Computed values

According to DFT (PBE), CaZnO2 (space group P3m1) (at 0.5 GPa) has a volume of 15.0 Å³ per atom.

According to RPBE, TiAl2 (space group I4/mmm) has a volume of 16.6 Å³ per atom. When TiAl2 (Cmmm) is measured, the volume is 16.09 Å³/atom (diffraction).